{"compound": "CoNi3Cu2", "space_group": "P3m1", "system": "+2.4% uniaxial strain along [11-20]", "method": "mBEEF", "density of states within about 0.2 eV of the Fermi energy [states/eV per atom]": 0.840, "spin polarization near the Fermi level [%]": -64.65, "maximum local spin moment [Bohr magnetons]": 1.897}
{"compound": "Cs2KInCl4", "space_group": "Cm", "method": "WC", "formation energy [eV atom⁻¹]": -1.88}
{"compound": "Si4H8N2S2", "space_group": "C2/c", "system": "-2% biaxial strain in the (100) plane", "method": "r2SCAN+rVV10", "length of lattice vector a [angstrom]": 15.01, "lattice constant b [angstrom]": 4.663, "c lattice constant [angstrom]": 12.46, "mass density [g cm⁻³]": 1.646, "mean nearest-neighbour distance [angstrom]": 1.562, "shortest N–neighbor distance in the first coordination shell [angstrom]": 1.468}
{"compound": "Ta5C3As2", "space_group": "R-3m", "system": "on the lattice of Ta5C3P2", "method": "r2SCAN+SOC", "density of states within about 0.2 eV of the Fermi energy [states/eV per atom]": 0.352}
{"compound": "Ba2BiCl", "space_group": "R-3m", "method": "r2SCAN meta-GGA", "bulk modulus B [GPa]": 21}
{"compound": "CrHfCN", "space_group": "P2_1/c", "method": "HSE06 hybrid DFT", "magnetization M [μB/atom]": 0.72}
{"compound": "Zr2PdNi3In2", "space_group": "P-4m2", "method": "SevenNet-0 (machine-learned potential)", "remark": "doubtful: it relaxed to a cell whose proportions differ from the given one's by over 8%", "formation energy [eV atom⁻¹]": -0.48}
{"compound": "In2Al6N4Sb3As", "space_group": "Cm", "method": "HSE06 hybrid DFT", "calculated band gap [eV]": 0.00}
{"compound": "AsS2", "space_group": "P6_3/mmc", "method": "HSE06+D3(BJ)", "calculated band gap [eV]": 0.00}
{"compound": "scheelite-type SrMoO4", "space_group": "I41/a", "system": "at 4 GPa", "method": "DFT (PBEsol)", "remark": "doubtful", "hole eff. mass (directional harmonic avg.) [m₀]": 2.325}
{"compound": "SnO", "space_group": "Pmn2_1", "method": "B3PW91", "calculated band gap [eV]": 2.52, "measured": "SnO (P4/nmm): band gap 0.7 eV"}
{"compound": "U2CoPtGa", "space_group": "Pmc2_1", "method": "PET-OMat-S (machine-learned potential)", "bulk modulus B [GPa]": 132}
{"compound": "MnFeSi2", "space_group": "P4/mmm", "method": "DFT (PBEsol)", "bulk modulus B [GPa]": 254}
{"compound": "Cs2BaCd2Te4", "space_group": "C2/m", "method": "TASK", "calculated lowest direct band-gap energy E_dir [eV]": 2.493}
{"compound": "Y3Te2S2", "space_group": "C2/m", "method": "DFT (PBEsol)", "formation energy [eV atom⁻¹]": -1.75}
{"compound": "Ni2Cu3", "space_group": "Immm", "method": "MVS", "density of states within about 0.2 eV of the Fermi energy [states/eV per atom]": 0.941, "spin polarization near the Fermi level [%]": -68.43, "maximum local spin moment [Bohr magnetons]": 0.612}
{"compound": "Ag2HgSiS2Se2", "space_group": "Fmm2", "method": "revM11", "calculated band gap [eV]": 5.65}
{"compound": "SrIrNi", "space_group": "Imma", "system": "-1.6% uniaxial strain along [100]", "method": "HSE12s+SOC", "calculated band gap [eV]": 0.00}
{"compound": "RbSmO2", "space_group": "R-3m", "system": "-0.75% uniaxial strain along [0001]", "method": "DFT (PBEsol)", "magnetization M [μB/atom]": 1.25}
{"compound": "CdI2-type NiO2", "system": "started as C2/m", "method": "PBE0", "calculated lowest direct band-gap energy E_dir [eV]": 3.233}
{"compound": "CSe2", "space_group": "R-3c", "system": "at 1 GPa", "method": "r2SCAN+D3(BJ)", "calculated band gap [eV]": 2.06}
{"compound": "Pt7Cu", "space_group": "Fm-3m", "system": "at 2.5 GPa", "method": "rMS-RPBEl", "density of states within about 0.2 eV of the Fermi energy [states/eV per atom]": 1.104}
{"compound": "BeHgGeSe4", "space_group": "I-4", "method": "PBEsol+D3(BJ)", "formation energy [eV atom⁻¹]": -0.35}
{"compound": "Sr2Ni4Mg3Zn3", "space_group": "P6/mmm", "method": "AM05", "density of states within about 0.4 eV of the Fermi energy [states/eV per atom]": 0.517, "energy relative to the ordered Cmmm structure [meV per atom]": 6.929}
{"compound": "Ti3VN4", "space_group": "Cmmm", "system": "-1.5% biaxial strain in the (001) plane", "method": "rMS-RPBEl", "calculated band gap [eV]": 0.00}
{"compound": "In4Pb", "space_group": "P-3m1", "method": "DFT-LDA", "density of states within about 0.2 eV of the Fermi energy [states/eV per atom]": 0.431}
{"compound": "Ge2HfSiO8", "space_group": "Pmmm", "method": "DFT-LDA", "remark": "doubtful: it includes the strain energy of another functional's geometry", "formation energy [eV atom⁻¹]": -2.69}
{"compound": "O", "space_group": "I4/mmm", "method": "r2SCAN+D3(BJ)", "remark": "doubtful", "mean nearest-neighbour distance [angstrom]": 1.220, "shortest O–neighbor distance in the first coordination shell [angstrom]": 1.220, "maximum first-shell O–neighbour separation r_max [angstrom]": 1.220}
{"compound": "HfPt2Al", "space_group": "Fm-3m", "method": "BEEF-vdW", "formation energy [eV atom⁻¹]": -0.99}
{"compound": "Ca2Nb2O7", "space_group": "C2/m", "system": "+1% biaxial strain in the (001) plane", "method": "r2SCAN meta-GGA", "total energy per atom referenced to zero strain [meV per atom]": 1.082, "half-trace of the in-plane stress tensor (compression negative) [GPa]": 1.156}
{"compound": "MgIn2Se4", "space_group": "I-4", "method": "PET-OMat-S+D3(BJ) (machine-learned potential)", "V/N [Å^3/atom]": 27.8}
{"compound": "HfGeO4", "space_group": "Cmmm", "method": "DFT (PBEsol)", "bulk modulus B [GPa]": 228, "measured": "HfGeO4 (I41/a): bulk modulus 242 GPa (high-pressure angle-dispersive powder X-ray diffraction)"}